Computed values

With HSE06, we obtain for orthorhombic Pt2BrCl3 in Cmc21 a theoretical minimum direct band gap of 2.52 eV and a D_calc of 5.03 g/cc.

With r2SCAN+rVV10, we obtain for the (201) surface of Ca2SnS4 in Cmmm a valence band maximum below the vacuum level of 5.55 eV.

With DD-r2SCANH with spin-orbit coupling, we obtain for Ca2CuAlAs2Se in P2/m a DD-r²SCANH E_g(min. direct) − E_g(fundamental) of 0.00 eV.

With r2SCAN, we obtain for tetragonal Li2Rh2Pt2GeSi in P-4m2 an atomic volume of 12.7 A^3/atom.

With r2SCAN, we obtain for cubic MgIr8Ga7 in Pm-3m a magnetization M of 0.00 μ_B/atom.

Calculations on Ta3O7Br in Cmcm with DD-r2SCANH with spin-orbit coupling yield a DD-r²SCANH E_g(min. direct) − E_g(fundamental) of 0.00 eV.

With r2SCAN+DMFT at 600 K with a fixed double counting, paramagnetic, we obtain for rhombohedral Ni8GaAl in R-3m (double counting: fixed, kelvin: 600) an energy gap from paramagnetic DMFT of 0.0 eV.

Calculations on hexagonal KNbTe2(10-11) surface in P63/mmc with r2SCAN+rVV10 yield a surface formation energy of 0.52 J m-2.

Calculations on CsSr5N10 in Cmme with r2SCAN+rVV10 yield a Wulff shape elongation of 1.27, a degree of flatness of the equilibrium particle shape of 3.59, an area fraction of the dominant facet family in the Wulff shape of 65 %, a Wulff-averaged surface energy of 0.26 J m-2, an energy of formation of a 5 nm nanocrystal of -0.603 eV atom⁻¹ and an equilibrium morphology sphericity of 0.65.

Calculations on Li8Al8TiO18 in C2/m with r2SCAN yield a D_calc of 3.43 g/cc, an energy above the convex hull of competing phases of 35 meV per atom and a cohesive energy of the solid of 5.75 eV atom⁻¹.

With r2SCAN+rVV10, we obtain for Ca3GeSe2S2 in Cmc21 an atomic volume of 24.3 A^3/atom.

Calculations on interstitial H in half-Heusler TiIrSb in F-43m with the study of a defect (r2SCAN+rVV10, against HSE06's band edges) yield a defect formation energy at mid-gap under the most favorable growth conditions of 1.69 eV.

Calculations on orthorhombic Sc3IrO in Cmcm with r2SCAN yield a rigidity modulus of 55 GPa and an elastic modulus of 146 GPa.

Calculations on LiMg3InO5 in Cmcm with r2SCAN+rVV10 yield a D_calc of 4.68 g/cc, an energy above the convex hull of competing phases of 30 meV per atom and a cohesive energy of the solid of 4.98 eV atom⁻¹.

With r2SCAN, we obtain for rhombohedral Os4GeSi3 in R-3m a rigidity modulus of 126 GPa and an elastic modulus of 333 GPa.

With r2SCAN, we obtain for orthorhombic Sr2MgSb2 in Cmc21 a magnetization M of 0.00 μ_B/atom.

With r2SCAN, we obtain for tetragonal HfSi in I41/amd a bulk modulus B of 161 GPa.

With r2SCAN, we obtain for hexagonal CaPd5(20-21) surface in P6/mmm an E_vac − E_F of 4.24 eV.

With PBEsol ΔSCF, scaled to measurement, we obtain for monoclinic Gd4Lu2Al9SiO23N in C2 (site: Gd1) an estimated lowest 4f→5d absorption energy of Ce³⁺ of 2.28 eV.

Calculations on a neutral O vacancy in PbBe3O4 in Ama2 with r2SCAN yield a M_tot(with vacancy) − M_tot(pristine) of 0.00 μB.

Calculations on rhombohedral Tm2Te2Se in R-3m with r2SCAN yield a formation energy per atom of -1.72 eV atom⁻¹.

Calculations on interstitial H in BaYAgTe3 in Cmcm with the study of a defect (r2SCAN+rVV10, against HSE06's band edges) yield a defect formation energy at mid-gap under the most favorable growth conditions of 1.89 eV.

With HSE06, we obtain for 2H-WSeS in P63mc a theoretical minimum direct band gap of 2.09 eV and a theoretical E_g^SOC of 1.57 eV. Measurements on WSeS (P3m1) find an optical gap of 1.84 eV (film, 1 layer, photoluminescence band centre). Measurements on WSeS (alloy, P63/mmc) find an optical gap of 1.77 eV (1 layer, micro-photoluminescence peak).

Calculations on orthorhombic Pd4Hg5Sb(021) surface in Cmmm with r2SCAN yield a surface formation energy of 0.59 J m-2.